Simulation summary

compound  space group  case  functional  remark  result  experimental value
PtNi3  C2/m, no. 12  (010)-oriented surface, 5.2 Å thick  r2SCAN  doubtful: it includes the strain energy of another functional's geometry  surface energy γ 2.3 J m⁻²  -
wolframite-type MgWO4  P2/c  (001) surface, 4.9 Å film  PBEsol  -  ionization energy 7.8 eV  -
Zr3Fe  P4/mmm, no. 123  (110)-oriented surface, 4.5 Å thick  PBEsol+DMFT  -  highest long-lived on-site d-electron moment in the paramagnetic (PM) phase 0.329 μ_B; maximum equal-time d-shell moment 1.789 μ_B; mass enhancement factor 1.154  -
Ti5Se4  I4/m, no. 87  (001)-oriented surface, 5.1 Å thick  PBEsol  -  D(E) averaged from about 0.2 eV below to about 0.2 eV above E_F 0.968 states/eV per atom  -
CaZnIn4  Cmcm, no. 63  (110)-oriented surface, 4.3 Å thick  HISS  doubtful  work function φ 4.1 eV  -
ordered CdS0.75Se0.25  C2/m, no. 12  (010)-oriented surface, 7.7 Å thick  PBEsol  -  ionization energy 5.1 eV  -
rocksalt InTe  -  -  optB86b-vdW  -  D(E) averaged from about 0.4 eV below to about 0.4 eV above E_F 0.457 states/eV per atom  -
FeCo5  -  (010) surface slab, ≈10 Å thick, Co → Pt substitution at the outermost Co sites  r2SCAN  -  theoretical bandgap energy 0.0 eV  -
ordered AlP0.25As0.75  P3m1, no. 156  (11-20)-oriented surface, 4.0 Å thick  HSE06  -  theoretical bandgap energy 2.8 eV  -
Ga5AlNP5  Pm, no. 6  neutral N antisite on the P site (N_P) (site 2 of 5), 24-atom host supercell, chemical potentials taken from the elemental phases  HSE06  doubtful: it includes the strain energy of another functional's geometry  E_f 0.8 eV  -
MgLa2MnO6  R-3, no. 148  (11-20)-oriented surface, 5.5 Å thick  r2SCAN  -  surface energy γ 1.3 J m⁻²  -
RbCrVCl6  P312, no. 149  (11-20)-oriented surface, 9.3 Å thick  MACE-MPA-0 (machine-learned potential)  -  surface energy γ 0.2 J m⁻²  -
naquite (FeSi)  -  Ni atom occupying a Fe lattice site (Ni_Fe), sublattice concentration 1/16  MN15  -  theoretical max. energy gap near E_F 2.468 eV; theoretical occupied-unoccupied gap 2.468 eV; total spin moment per cell 2 μ_B; maximum spin magnetic moment on a single atom 0.689 μ_B  undoped FeSi (B20 cubic chiral, P213): band gap = 0.06 eV (single crystal, electrical resistivity)
Sc4PtCu2Al  R-3m, no. 166  (11-20)-oriented surface, 6.9 Å thick  r2SCAN  -  work function φ 3.8 eV  -
ordered InTe0.5Se0.5  R-3m, no. 166  (11-20)-oriented surface, 4.2 Å thick  r2SCAN  -  work function φ 4.9 eV  -
CsHS2O7  P-1  (001) surface, 8.6 Å film  HSE06  -  theoretical bandgap energy 6.9 eV  -
ZrTiGe  I4/mmm, no. 139  (001)-oriented surface, 14.8 Å thick  PBEsol  -  D(E) averaged from about 0.2 eV below to about 0.2 eV above E_F 1.114 states/eV per atom  -
Ta4IrCo  P4/mcc, no. 124  (101)-oriented surface, 9.8 Å thick  HSE06  doubtful: it includes the strain energy of another functional's geometry  surface energy γ 2.9 J m⁻²  -
Ti5Co6Cu  Immm  (001) surface, 6.0 Å film  r2SCAN  -  mean NN distance 2.420 Å; geometric slab thickness excluding atomic radii 4.382 Å; minimum distance between any two atoms 2.353 Å  -
NiAgIn4  P4/mmm, no. 123  neutral vacant Ni site (Va_Ni), 24-atom host supercell, chemical potentials taken from the elemental phases  HSE06  doubtful: it includes the strain energy of another functional's geometry  E_f 0.9 eV  -
ordered NaBr0.2I0.8  I4/mmm, no. 139  (110)-oriented surface, 12.7 Å thick  optPBE-vdW  -  ionization energy 6.2 eV  -
RbNaSe  P4/nmm, no. 129  -  r2SCAN  -  effective mass of electrons 0.26 m_e  -
B2 W0.5Mo0.5  -  -  PBEsol+DMFT  -  highest long-lived on-site d-electron moment in the paramagnetic (PM) phase 0.073 μ_B; maximum equal-time d-shell moment 1.714 μ_B  -
Hf2Pt9Bi  P4/mmm, no. 123  -  optB86b-vdW  -  D(E) averaged from about 0.4 eV below to about 0.4 eV above E_F 0.445 states/eV per atom  -
AgSbS2  P2/c, no. 13  (001)-oriented surface, 10.8 Å thick  HSE12  -  theoretical bandgap energy 2.4 eV  bulk AgSbS2 (phase not stated): band gap = 1.72 eV
Au7Al3  P63mc, no. 186  Cd atom occupying an Al lattice site (Cd_Al), sublattice concentration 1/12  r2SCAN+SOC  -  D(E) averaged from about 0.4 eV below to about 0.4 eV above E_F 0.272 states/eV per atom  -
LaIrCoP2  I-4m2  neutral C interstitial, 25-atom cell, from the pure elements  r2SCAN  -  E_f 0.4 eV  -
Ti3Au5  P4/mmm, no. 123  -  PBEsol  -  formation energy -0.5 eV/atom  -
Ti2VS4Te2  C2/m  -  PBEsol+DMFT  -  highest long-lived on-site d-electron moment in the paramagnetic (PM) phase 1.989 μ_B; maximum equal-time d-shell moment 2.448 μ_B  -
MgZnSn2As4  I-4, no. 82  S atom occupying an As lattice site (S_As), sublattice concentration 1/16  r2SCAN  -  lattice constant a 5.975 Å; c-axis length 11.87 Å; ⟨d⟩ from the doped site to its 4 NNs 2.577 Å; volumetric strain based on volume per atom 0.104 %  -
MoRh7  Fm-3m, no. 225  neutral vacant Rh site (Va_Rh) (next to 12 Rh), 32-atom supercell, Rh-rich conditions  r2SCAN  -  E_f 1.9 eV  -
CaPt2AlSi  P4/nmm, no. 129  (100)-oriented surface, 4.1 Å thick  HSE06  doubtful  D(E) averaged from about 0.2 eV below to about 0.2 eV above E_F 0.317 states/eV per atom  -